Calculated properties

crystal; space group; case; functional; remark; result; observed
TiCo6Ge4Si2; P-6m2; -; PET-OMat-S (machine-learned potential); -; "isotropic shear modulus μ (Hill approximation) 105.4 GPa; modulus of elasticity (Hill average) 264.4 GPa; elastic stiffness constant C11 299.0 GPa; elastic stiffness constant C12 94.14 GPa; elastic stiffness constant C13 104.0 GPa; elastic stiffness constant C33 435.2 GPa"; -
Cd2InGaAl2O8; Pm; -; PBE0@PBE; -; computed min. direct gap 3.188 eV; -
In2GaYN4; Pm; uniaxially strained by +1% along [001]; PBEsol; -; "harmonic mean of the directional hole effective masses 1.857 m_e; strain energy Es 0.624 meV atom⁻¹; uniaxial stress (tension positive) 1.392 GPa"; -
disilicon dinitride oxide; Cmc21; uniaxially strained by -1% along [100]; PBE; -; average electron effective mass 0.45 m_e; -
WP2; C2/m; -2.4% uniaxial strain along [001]; LDA; -; volume per atom 14 Å3/atom; unstrained WP2 (C2/m): volume 14.60 Å³/atom (diffraction)
NaScHf2O6; Pmm2; -; PBEsol; -; computed energy gap 3.0 eV; -
ordered Zr0.5Ti0.5O2; I-4m2; +4.5% equibiaxial strain in (001); PBE; -; "lowest Γ-point phonon frequency excluding acoustic modes (imaginary reported as negative) -295.9 cm^-1; average high-frequency dielectric constant 5.685"; -
TiW; Pm-3m; uniaxially strained by +1.2% along [111]; r²SCAN; -; lowest Γ-point phonon frequency excluding acoustic modes (imaginary reported as negative) 243.5 cm^-1; -
Mg2Zn3O5; Imm2; -1% biaxial strain in the (001) plane; PBEsol; -; "harmonic mean of the directional hole effective masses 1.163 m_e; strain energy Es 0.815 meV atom⁻¹; mean in-plane stress (negative in compression) -1.032 GPa"; -
BaAlGeH; P3m1; -0.75% uniaxial strain along [0001]; GW (G0W0 from PBE); -; computed min. direct gap 1.448 eV; -
B1 zirconium(IV) carbide; -; -; RPBE; -; "N(EF) 0.155 states/eV per atom; mean Fermi speed 5.425 10⁵ m/s; isotropic shear modulus μ (Hill approximation) 160.2 GPa; modulus of elasticity (Hill average) 384.9 GPa; elastic stiffness constant C11 442.3 GPa; elastic stiffness constant C12 101.4 GPa"; shear modulus 172 GPa (single crystal, 298 K), Young's modulus 400 GPa (B1), C11 472 GPa (cubic, single crystal, 298 K), C12 98.7 GPa (cubic, single crystal, 298 K)
Sr2PbTiO6; P4/mmm; -; WC; doubtful: it includes the strain energy of another functional's geometry; formation enthalpy -2.4 eV per atom; -
PdCo; P3m1; -; PBE; -; "N(E) within ~0.4 eV of EF 1.028 states/eV per atom; spin polarisation in the vicinity of the Fermi level -62.81 %; largest local magnetic moment (spin contribution) 1.965 Bohr magnetons"; PdCo (alloy, Fm-3m): ordered moment 2 μB (for Co, neutron diffuse scattering)
MoSi2C3; P3m1; +1.5% biaxial strain in the (0001) plane; r²SCAN; -; N(E) within ~0.4 eV of EF 0.323 states/eV per atom; -
BaZrFe4P4; C2/m; -0.8% equibiaxial strain in (100); PBE; -; "maximum first-shell bond length around zirconium 3.192 Å; strain component in the direction normal to (100) 2.519 %"; -
Ti2V2Si3Pd; Pm; uniaxially strained by +1% along [001]; r²SCAN; -; volume per atom 15 Å3/atom; -
Ca3BN2Br3; R32; +3% biaxial strain in the (0001) plane; LDA; -; computed energy gap 3.2 eV; -
Zr3Co2Al; Fd-3m; -; PBE; -; net magnetic moment μ 0.0 μ_B/atom; -
ordered In0.5Ga0.5Se; P3m1; -; HSE06@PBE; -; computed min. direct gap 1.094 eV; -
Ta2NbC3; C2/m; Immm order; PBEsol; -; N(E) within ~0.4 eV of EF 0.333 states/eV per atom; -
Na2HCl; R-3m; under biaxial strain of +1% in the (10-10) plane, other dimensions fixed; PBE; -; "lowest Γ-point phonon frequency excluding acoustic modes (imaginary reported as negative) 115.7 cm^-1; average high-frequency dielectric constant 2.753; polarization-averaged long-wavelength refractive index 1.659"; -
WAsBr; -; two-dimensional (2D) nanosheet, both in-plane lattice constants changed by -0.5%; r²SCAN; doubtful; N(E) within ~0.2 eV of EF 0.190 states/eV per atom; -
stumpflite (PtSb); -; -; r²SCAN; without LO-TO splitting; maximum zone-center phonon frequency (no LO-TO splitting) 179 cm^-1; -
potassium hexachloromolybdate(IV); Fm-3m; -; PBEsol; -; net magnetic moment μ 0.2 μ_B/atom; -